Ba2CuNbO6 in R-3m, no. 166 | DFT (r2SCAN) | volume 13.8 Å³ per atom
SrTiTeO6 in P312 | DFT (r2SCAN) | volume 13.9 Å³ per atom
H3LiMg in R3c, no. 161 | DFT (r2SCAN) | volume 9.4 Å³ per atom
O3SnW in P-1, no. 2 | r2SCAN+rVV10 | volume 15.3 Å³ per atom
V9Ir3Si4 in P-4m2 | DFT (r2SCAN) | volume 12.9 Å³ per atom
DyMg7 in P4/mmm, no. 123, treated as non-magnetic | DFT (PBE) | volume 23.9 Å³ per atom
Mn2NbSb3 in P6_3/mcm, no. 193 | DFT (r2SCAN) | volume 22.2 Å³ per atom
BrPaSe2 in P2_1/m, no. 11 | optB86b-vdW | volume 27.5 Å³ per atom
HfAs2O6F2 in P-3 | DFT (r2SCAN) | volume 15.8 Å³ per atom
AsO3Tl in P-42_1c, no. 114, treated as non-magnetic | r2SCAN+rVV10 | volume 16.6 Å³ per atom
Cr4CuInS8 in F-43m, no. 216 | DFT (r2SCAN) | volume 18.3 Å³ per atom
MgSb2O6 in P-31m | DFT (PBE) | volume 12.2 Å³ per atom; vs experiment: MgSb2O6 (P42/mnm): volume 10.97 Å³/atom (diffraction)